Simulation summary

Compound & Space group & System & Method & Remark & Result & experiment \\
\hline
(10-10)-oriented trigonal Fe1 Mn1 Te2 surface & P-3m1 & t_film = 3.5 Å & DFT-LDA & doubtful: it includes the strain energy of another functional's geometry & surface energy per unit area 0.93 J/m^2 & - \\
alpha-NaVO₃ & - & - & GGA-PBEsol & - & atomic volume 14.1 Å³ per atom & NaVO3 (Cc): volume 13.74 Å³/atom (diffraction) \\
tetragonal ordered Mg₂Si₀.₅Ge₀.₅ & P4/mmm & - & WC & - & atomic volume 21.6 Å³ per atom & - \\
hexagonal ordered W₀.₂₅Mo₀.₇₅Se₂ & P-6m2 & Sn_Mo (site 1 of 2), substitution level 1/9 & r²SCAN+D3(BJ) & - & a 3.343 Å; unit-cell edge length c 25.97 Å; average distance from the dopant site to its 6 nearest neighbors 2.700 Å; volumetric strain based on volume per atom 2.248 % & - \\
trigonal ordered GaSe₀.₇₅S₀.₂₅ & P3m1 & - & HSE06@PBE & - & calculated max. energy gap near E_F 1.642 eV; calculated HOMO-LUMO gap 1.642 eV & - \\
Ga1 Se1 Te1 Tl1 & - & two-dimensional (2D) nanosheet & GGA-PBE & - & DOS within ~0.4 eV of E_F 0.115 states/eV per atom & - \\
In2AlGaSn8P4 & P-6m2 & - & GGA-PBEsol & doubtful: the cell and its end members may not have kept one structure & ΔH_mix relative to InAlSn₄P₂ (P-6m2) and InGaSn₄P₂ (P-6m2) 0.260 meV/atom & - \\
(010)-oriented MnP-type PdSi surface & Pnma & t_film = 3.5 Å & revPBE & - & WF 4.42 eV & - \\
L11 PtPd & R-3m & - & PET-OMat-S (machine-learned potential) & - & formation energy -0.05 eV per atom & - \\
(11-20)-oriented hexagonal ordered Zr₀.₅Ti₀.₅Ge surface & P-6m2 & t_film = 4.0 Å & GGA-PBE & - & surface energy per unit area 1.67 J/m^2 & - \\
trigonal S1 Se3 Te2 Zn6 & P3m1 & v_Te⁰ (site 2 of 2), supercell of 36 atoms & HSE06@PBE & - & calculated max. energy gap near E_F 1.379 eV; calculated HOMO-LUMO gap 1.379 eV & - \\
monoclinic ordered Sn₀.₅GeSi₃.₅C & Cm & - & r²SCAN & - & atomic volume 17.7 Å³ per atom & - \\
trigonal ordered Hf₀.₅Ti₀.₅Te₂ & P-3m1 & Bi_Hf, substitution level 1/4 & GGA-PBE & - & DOS within ~0.4 eV of E_F 0.451 states/eV per atom & - \\
(001)-oriented tetragonal Ba2 O4 Ti1 surface & I4/mmm & t_film = 13.5 Å & rigid-ion Morse (force field) & - & surface energy per unit area 0.63 J/m^2 & - \\
monoclinic Ge1 N8 Si4 Zr1 & Pm & - & r²SCAN & - & electron effective mass 0.83 m0 & - \\
hexagonal Ba1 Sn5 & P6/mmm & - & r²SCAN & - & formation energy -0.28 eV per atom & - \\
(110)-oriented orthorhombic Ge4 Nb1 Ti1 surface & F222 & t_film = 8.6 Å & r²SCAN & - & WF 4.10 eV & - \\
(001)-oriented orthorhombic Ag2 Cd1 surface & Immm & t_film = 4.5 Å & optB88-vdW & - & DOS within ~0.2 eV of E_F 0.319 states/eV per atom & - \\
orthorhombic ordered Mo₀.₂₅W₀.₇₅S₂ & Imm2 & v_W⁰ (site 2 of 2), 24-atom cell, μ_i = μ_i(pure element) & PBE+D3(BJ) & - & formation energy E_f 6.16 eV & - \\
(10-10)-oriented hexagonal Mo1 Ni1 P2 surface & P6₃/mmc & t_film = 8.7 Å & r²SCAN & - & DOS within ~0.2 eV of E_F 0.491 states/eV per atom & - \\
trigonal ordered Mg₀.₅Cd₀.₂₅Zn₀.₂₅Te & P3m1 & Zn-site vanadium, substitution level 1/4 & GGA-PBEsol & - & a 4.506 Å; unit-cell edge length c 14.71 Å; average distance from the dopant site to its 4 nearest neighbors 2.702 Å; volumetric strain based on volume per atom 0.321 % & - \\
monoclinic ordered Al₀.₅Ga₀.₅P₀.₂₅As₀.₅Sb₀.₂₅ & P2 & - & r²SCAN & - & formation energy -0.45 eV per atom & - \\
(100)-oriented tetragonal ordered Sn₀.₅Si₀.₅O₂ surface & I-4 & t_film = 7.9 Å & GGA-PBEsol & - & average nearest-neighbour interatomic distance 1.684 Å; distance between the top and bottom atomic planes of the slab 5.509 Å; shortest interatomic distance 1.614 Å & - \\
rhombohedral Al4 C2 Si1 & R-3m & - & vdW-DF-cx & doubtful: it includes the strain energy of another functional's geometry & formation energy 0.04 eV per atom & - \\
monoclinic S4 Sn1 Ta1 & P2/m & Ta_Sn⁰, supercell of 24 atoms & PBE+D3(BJ) & - & DOS within ~0.4 eV of E_F 0.305 states/eV per atom & - \\
monoclinic Ba1 O3 Se1 & P2₁/m & - & r²SCAN & - & calculated energy gap 4.18 eV & - \\
γ-GaSe & R3m & two-dimensional (2D) nanosheet, 1-layer slab & GLLB-SC & - & electron effective mass 0.17 m0 & - \\
(010)-oriented orthorhombic ordered Mg₀.₈Cd₀.₂O surface & Immm & t_film = 8.6 Å & DFT-LDA & - & surface energy per unit area 0.94 J/m^2 & - \\
cubic Gd2 O3 & Ia-3 & - & r²SCAN+D4 & doubtful: it includes the strain energy of another functional's geometry & formation energy -3.77 eV per atom & formation enthalpy -433.9 kcal/mol (298 K, combustion calorimetry) \\
(100)-oriented tetragonal Co1 Mo1 Ni1 Si6 surface & I4mm & t_film = 7.3 Å & GGA-PBE & - & average nearest-neighbour interatomic distance 2.344 Å; distance between the top and bottom atomic planes of the slab 5.872 Å; shortest interatomic distance 2.287 Å & - \\
TaNbCr4 & F-43m & Mn substituting for Ta, 1 in 4 & r²SCAN & - & DOS within ~0.4 eV of E_F 0.803 states/eV per atom; spin polarisation in the vicinity of the Fermi level 6.13 %; total magnetization of the cell 4.605 μB; maximum local spin moment 3.598 μB & - \\
(010)-oriented monoclinic ordered Ta₀.₅Nb₀.₅Ga₃ surface & C2/m & t_film = 7.7 Å & GGA-PBE & - & average nearest-neighbour interatomic distance 2.648 Å; distance between the top and bottom atomic planes of the slab 6.088 Å; shortest interatomic distance 2.618 Å & - \\